Computed values

Cd4MnSeTe4 (#160) by TASK (remark: not the ground state) → magnetic moment per atom 0.50 μB/atom
GaAl5N6 (#157) by MVS → CBM effective mass 0.30 m0
LiRhPdZn (#216) by r2SCAN → frequency of the lowest Γ-point optical mode (negative values denote imaginary frequencies) 158.6 cm^-1
IrAlS (#31) by mBJ → CBM effective mass 0.70 m0
MgHN (Ama2) by AM05 → cell volume per atom 9.6 Å³ per atom; vs expt.: MgHN (P6/m): volume = 11.87 Å³/atom (300 K, diffraction)
Cd2Hg2SSeTe2 (#38) by LDA → highest zone-center phonon frequency of the computed cell 240.4 cm^-1, enthalpy of mixing ΔH_mix from the Amm2 end members Hg4SSeTe2 and Cd4SSeTe2 3.759 meV/atom
Mo3AlNi2 (P3m1) by PBEsol → D(E) averaged from about 0.2 eV below to about 0.2 eV above E_F 0.997 states/eV per atom
BaLiCuSi (#160), same cell size and shape as BaPdCuSi by r2SCAN → ρ(300 K) 37.4 uOhm cm